Computed values

[GFN1-xTB (tight binding)] tetragonal ordered In0.5Ga0.25Al0.25N (space group I-4, No. 82), +1.5% biaxial strain parallel to (001): average volume per atom = 14.9 A^3/atom
[DFT (PBE)] rhombohedral ordered Cs0.5Na0.5Cl (space group R-3m, No. 166), +3% (0001) biaxial strain, out-of-plane dimension fixed: min. optical phonon freq. at Γ (imag. as negative) = 60.69 cm^-1, direction-averaged optical dielectric constant = 2.439
[SCAN] hexagonal YAgGe (space group P-62m, No. 189), ε_[11-20] = -1%, uniaxial: calculated bandgap energy = 0.00 eV
[PET-MAD-S 1.6 (machine-learned potential)] tetragonal SnGe5 (space group I-4m2, No. 119): average volume per atom = 25.0 A^3/atom
[BLYP] cubic perovskite barium zirconate, at 5 GPa: Hill-averaged Poisson ratio = 0.255, isotropic aggregate VP = 6.897 km s⁻¹, transverse wave speed cT in a polycrystalline solid = 3.954 km s⁻¹, elastic-constant Debye temperature TD = 529.4 K [measured: BaZrO3 (Pm-3m) at ambient pressure: Poisson's ratio = 0.237 (polycrystal, 96% dense, 298 K), Debye temperature = 544 K (from elastic constants, ultrasonic pulse echo)]
[hybrid DFT (HSE06)] monoclinic ordered Y3Sc0.5Al0.5N4 (space group P2/m, No. 10): calculated bandgap energy = 1.12 eV
[DFT (PBE)] trigonal Hf2Ti2AlN3 (space group P-3m1, No. 164): N(E) within ~0.4 eV of EF = 0.286 states/eV per atom
[HSE03] hexagonal ZnAl2PbO6 (space group P-6m2, No. 187): calculated bandgap energy = 0.00 eV